WC run on C14 Laves phase Fe2Ti finished: density of states within about 0.4 eV of the Fermi level = 1.183 states/eV per atom, spin polarisation near the Fermi level = -7.27 %, largest spin moment on one atom = 1.598 μB [lab value: ordered moment = 1.4 μB (for Fe, the largest, on the 6h site, at 4 K)]
LDA (VWN) run on L12 FeNi3 [Pm-3m] finished: computed band gap = 0.00 eV
SevenNet-l3i5 (machine-learned potential) run on δ2-molybdenum mononitride, +2.25% biaxial strain in the (10-10) plane finished: volume = 10.4 Å³ per atom [lab value: unstrained MoN (P63mc): volume = 10.01 Å³/atom (diffraction)]
RPBE run on trigonal CuMnTe2 [P-3m1], on the lattice of MnFeTe2 finished: density of states within about 0.2 eV of the Fermi level = 0.346 states/eV per atom, mean Fermi velocity = 6.127 10⁵ m/s, spin polarisation near the Fermi level = 72.72 %, largest spin moment on one atom = 4.215 μB